1. Cd4ZnS2Se3 (Imm2): GGA-PBEsol mean atomic volume 25 Å3/atom
2. Ru5Rh3 (Amm2, #38): r²SCAN+SOC D(E) averaged from about 0.2 eV below to about 0.2 eV above EF 0.979 states/eV per atom
3. ordered Sn0.5Si0.5O2 (Cmmm, #65), +1% uniaxial deformation along [001]: SCAN strain-induced change in total energy 1.532 meV atom⁻¹, uniaxial stress σ (positive in tension) 4.016 GPa
4. CaFeOS (Cmc21, #36), lattice fixed to that of CaCoOS: r²SCAN+rVV10 largest atomic spin magnetic moment 3.052 μ_B
5. Zr3C2 (C2/m, #12), lattice fixed to that of Ti3C2: HISS+SOC calculated band-gap energy 0.0 eV
6. Si4C3Ge (Pmm2, #25), at 12 gigapascals: GGA-PBEsol minimum optical phonon frequency ω_min at the Γ point (imaginary modes negative) 135.9 cm-1
7. Zn4OTe3 (P-43m, #215): vdW-DF3-opt2 calculated band-gap energy 0.0 eV
8. Lu3Si2N3O4 (I-4m2, #119): MACE-MPA-0 (machine-learned potential) VRH shear modulus G 118.8 GPa, Young's modulus (Voigt–Reuss–Hill average) 304.0 GPa, C11 361.4 GPa, C12 170.4 GPa, C13 180.6 GPa, C33 295.7 GPa
9. HfNi4Cu (F-43m), on the lattice of TaNi4Cu: HISS+SOC calculated band-gap energy 0.0 eV
10. NbMo2W (P4/mmm, #123): GGA-PBEsol D(E) averaged from about 0.4 eV below to about 0.4 eV above EF 0.496 states/eV per atom, frequency of the highest optical mode at Γ in the computed cell 278.8 cm-1, E_mix (ref. NbW3 and NbMo3, both P4/mmm) -23.02 meV atom⁻¹
11. InAl3Sb2P2 (P3m1): GGA-PBEsol (remark: without LO-TO splitting) maximum zone-center phonon frequency (no LO-TO splitting) 425 cm-1
12. InGa5AlSb7 (R3m, #160): r²SCAN0+SOC calculated band-gap energy 1.3 eV
13. tetragonal CHN, at 1.5 gigapascals: r²SCAN+D3(BJ) (remark: without LO-TO splitting) maximum zone-center phonon frequency (no LO-TO splitting) 3192 cm-1
14. ordered Mg0.5Zn0.5SiSb1.5P0.5 (P1, #1), -1.6% uniaxial deformation along [001]: DD-r²SCANH calculated band-gap energy 1.2 eV
15. LaSc2H3At6 (Cm), on the lattice of LaSc2F3At6: DD-RSH-CAM calculated minimum direct band gap 3.327 eV
16. ordered In0.25Al0.75P0.25Sb0.75 (R3m, #160): mBEEF mean atomic volume 28 Å3/atom
17. ordered Sr0.5Ca0.5ScPO (Pm, #6): r²SCAN ΔEf -2.3 eV atom⁻¹
18. Sc2Ga2AlAs5 (I-4m2): r²SCAN ΔEf -0.7 eV atom⁻¹
19. In2CuAu (Amm2, #38): HSE06 D(E) averaged from about 0.2 eV below to about 0.2 eV above EF 0.321 states/eV per atom
20. ordered Ga0.8Al0.2P0.4As0.6 (R3m, #160), +1.5% (0001) biaxial strain: GGA-PBEsol (remark: without LO-TO splitting) maximum zone-center phonon frequency (no LO-TO splitting) 399 cm-1
21. ordered Sr0.5Ca0.5Cl (R-3m, #166): PET-MAD-S 1.6 (machine-learned potential) (remark: doubtful: it relaxed to a cell whose proportions differ from the given one's by over 8%; without LO-TO splitting) maximum zone-center phonon frequency (no LO-TO splitting) 203 cm-1
22. Mg5ZnO6 (P4/mmm), +3% biaxial strain in the (001) plane, other dimensions held: RS-DDH calculated band-gap energy 5.4 eV
23. beta-SrCN2: rMS-RPBEl mean atomic volume 18 Å3/atom; vs lab value: volume = 17.12 Å³/atom (293 K, diffraction)
24. Mg6In2O (P4/mmm, #123): PBEsol+SOC calculated band-gap energy 0.0 eV
25. GeZr2O6 (Cm): GGA-PBEsol minimum optical phonon frequency ω_min at the Γ point (imaginary modes negative) 113.1 cm-1, average ε∞ 4.722, directionally averaged long-wavelength refractive index 2.173
26. ordered Sn0.125Ge0.75Si0.125 (P3m1, #156): HSEsol mean atomic volume 23 Å3/atom
27. SrO (F-43m), on the lattice of BaO: GGA-PBEsol static relative permittivity 9; vs lab value: unstrained SrO (phase not stated): static permittivity = 13.3 (ceramic, at 1 MHz)
28. V4NbSi4 (I4/m): GGA-PBEsol ΔEf -0.1 eV atom⁻¹
29. NaLi5TePo2 (Imm2, #44): PET-MAD-S 1.6 (machine-learned potential) mean atomic volume 26 Å3/atom
30. Rh2PdZn3 (P4/mmm), at 12 GPa: r²SCAN+D3(BJ)-ATM D(E) averaged from about 0.2 eV below to about 0.2 eV above EF 0.335 states/eV per atom
31. CaAg2In (Fm-3m, #225), at 3 gigapascals: LDA D(E) averaged from about 0.2 eV below to about 0.2 eV above EF 0.433 states/eV per atom, Fermi-surface average of vF 8.135 10⁵ m/s
32. Al3NAs2 (I-4m2, #119), +1.5% (001) biaxial strain: PET-MAD-S 1.6+D3(BJ) (machine-learned potential) orientation-averaged phonon thermal conductivity at room temperature 20.20 W/(m K), κL (⊥ c, 300 K) 22.06 W/(m K), Tr(κL)/3 at room temperature with zero isotopic mass variance 20.20 W/(m K)